Q: What does RPBE on rescaled PBEsol geometries give for the (6 -1 1)-oriented surface of RuAl (ruthenium aluminide) (space group Pm-3m) (unreconstructed, vicinal to Al-ended (100), third lowest-energy edge termination in PBEsol at midway chemical potentials, whose least coordinated atom is Al with 7 neighbours, with 1 fewer Al atom per period than the crystal and its terraces would have) (remark: not checked against measurements)?
A: The work function Φ is 3.71 eV.

Q: What does DFT-PBEsol give for (0001) cleavage through a layer of substitutional Al on Co sites in Co (cobalt) (space group P6$_3$/mmc) (4.78 Al atoms/nm² (1 per 4 primitive surface cells), charge-neutral supercell, cleaved between atomic layers 1.98 Å apart, Al on the relaxed cleavage surface)?
A: The work function Φ (of the face with Al) is 4.88 eV.

Task: estimate the r²SCAN+rVV10//rev-vdW-DF2 result for Rh$_2$Si(1 0 1) (space group Pnma) (outer planes as cut: Si/Rh/Rh/Rh at depths of 0.0/0.2/0.5/0.7 Å, number 2 by rising energy of 2 such terminations, which differ deeper down, axes: 5.5 × 3.9 × 7.4 Å) (remark: not checked against measurements).
Answer: work function Φ 4.93 eV

Task: estimate the RPBE on r²SCAN+rVV10 geometries result for bare WC(0001), ending in W.
Answer: work function Φ 4.81 eV

Task: estimate the RPBE result for Rh(111) with Mo in a quarter of its top layer (remark: the added element's arrangement is assumed).
Answer: work function Φ 4.92 eV

Experiment gives CoSi2 (Fm-3m) a work function of 4.77 eV (photoemission in ultrahigh vacuum).
Q: What does optB88-vdW//rev-vdW-DF2 give for the (311) surface of CoSi2 (space group Fm-3m) (outer planes as cut: Si/Si/Co/Si at depths of 0.0/0.8/1.2/1.6 Å) (remark: not checked against measurements)?
A: The work function Φ is 4.89 eV.

Q: What does rev-vdW-DF2 give for a (1 0 2)-oriented surface of RhSi (rhodium silicide) (space group Pnma) (outer planes as cut: Si/Rh/Si/RhSi at depths of 0.0/0.3/0.4/0.8 Å, axes: 5.6 × 3.1 × 6.4 Å) (remark: not checked against measurements)?
A: The work function Φ is 4.93 eV.

As measured, Ir (phase not stated) has a work function of 5.4 eV (zero-temperature intercept of linear fit in T).
Q: What does r²SCAN+rVV10 on rescaled PBEsol geometries give for a (7 0 1)-oriented surface of Ir (iridium) (space group Fm-3m) (unreconstructed (100) vicinal) (remark: not checked against measurements)?
A: The work function Φ is 5.51 eV.

Q: What does DFT-PBEsol give for a single pseudomorphic atomic layer of Al on Ru(0001) (remark: the added element's arrangement is assumed)?
A: The work function Φ is 4.39 eV.

Q: What does RPBE on r²SCAN+rVV10 geometries give for bare β-Mo2N(001)?
A: The work function Φ is 3.61 eV.

Task: estimate the RPBE result for W(110) surface alloy with 25 at.% Zn in the outermost layer (remark: the added element's arrangement is assumed).
Answer: work function Φ 4.55 eV

Q: What does r²SCAN+rVV10 give for Ta(110) surface alloy with 25 at.% Au in the outermost layer (remark: the added element's arrangement is assumed)?
A: The work function Φ is 4.56 eV.

Task: estimate the r²SCAN+rVV10 on rescaled PBEsol geometries result for a (5 3 0)-oriented surface of MoSi$_2$ (molybdenum disilicide) (C11b structure, unreconstructed, vicinal to (110)) (remark: not checked against measurements).
Answer: work function Φ 4.55 eV

As measured, TiN (Fm-3m) has a work function of 4.7 eV.
Task: estimate the r²SCAN+rVV10 on rescaled PBEsol geometries result for the (332) surface of TiN (space group Fm-3m) (unreconstructed, vicinal to N-ended (111), second lowest-energy edge termination in PBEsol at midway chemical potentials, whose least coordinated atom is N with 2 neighbours, with 0.33 more N atoms per period than the crystal and its terraces would have) (remark: not checked against measurements).
Answer: work function Φ 7.32 eV

Measurements on Pd2Si (P-62m) find a work function of 5.1 eV (approximate mid-value of reported values).
Q: What does rev-vdW-DF2 give for a (10-11)-oriented surface of Pd$_2$Si (palladium silicide) (space group P-62m) (outer planes as cut: PdSi/Si/Pd/Pd at depths of 0.0/0.5/0.7/1.2 Å) (remark: not checked against measurements)?
A: The work function Φ is 4.92 eV.

Task: estimate the LDA on rescaled PBEsol geometries result for the (3 -1 1)-oriented surface of Al (aluminum) (space group Fm-3m) (unreconstructed (100) vicinal) (remark: not checked against measurements).
Answer: work function Φ 4.32 eV